Compound & Space group & Case & observed & Method & Computed band gap [eV] \\
\hline
Ca4SiBr4 & P-43m & - & - & rSCAN & 0.80 \\
Mg2Zn & C2/m & - & - & DFT-PBEsol & 0.00 \\
barium disulfide (BaS2) & Cmcm & (001) slab, 9.0 Å thin film & BaS2 (C2/c): band gap 2.7 eV (film, 295 K, optical transmission) & RPBE & 0.72 \\
Al3InGa2As6 & P1 & - & - & HSEsol & 1.46 \\
lead(II) sulfide (PbS) & - & thin (001)-oriented layer, ca. 15 Å thick & - & DFT-HSE06 & 1.11 \\
Hf2ZrSnO8 & Pm & - & - & LAK & 3.40 \\
hafnium nitride chloride (HfNCl) & Pmmn & - & HfNCl (β, R-3m): band gap 3.5 eV (indirect, approximate) & optB88-vdW & 2.32 \\
Sc3InAlN5 & I4mm & (110) slab, 6.7 Å thin film & - & DFT-PBEsol & 0.96 \\
orthorhombic thallium(I) iodide & - & - & band gap 2.79 eV & HSE06@PBE & 2.52 \\
MgZn2O3 & P3m1 & - & MgZn2O3 (alloy, P63mc): band gap 3.99 eV (film, optical transmission) & HSE06@PBE & 2.94 \\
zinc-blende AlP & F-43m & (110) surface, 7.7 Å film & bulk AlP (sphalerite, F-43m): band gap 2.5 eV (298 K) & DFT-PBE & 1.38 \\
GaAl3P3As & R3m & (11-20) slab, 5.8 Å thin film & - & DFT-PBEsol & 0.27 \\
RbTlO & P4/nmm & (100) slab, 12.7 Å thin film & - & DFT-PBE & 0.49 \\
δ-tungsten mononitride & - & (11-20) slab, 7.2 Å thin film & - & revPBE & 0.00 \\
Mn3Ti2NbP6 & P-31m & - & - & BLYP & 0.00 \\
hcp yttrium & P63/mmc & - & band gap 0 eV (α, a metal, no gap) & r2SCAN+rVV10 & 0.00 \\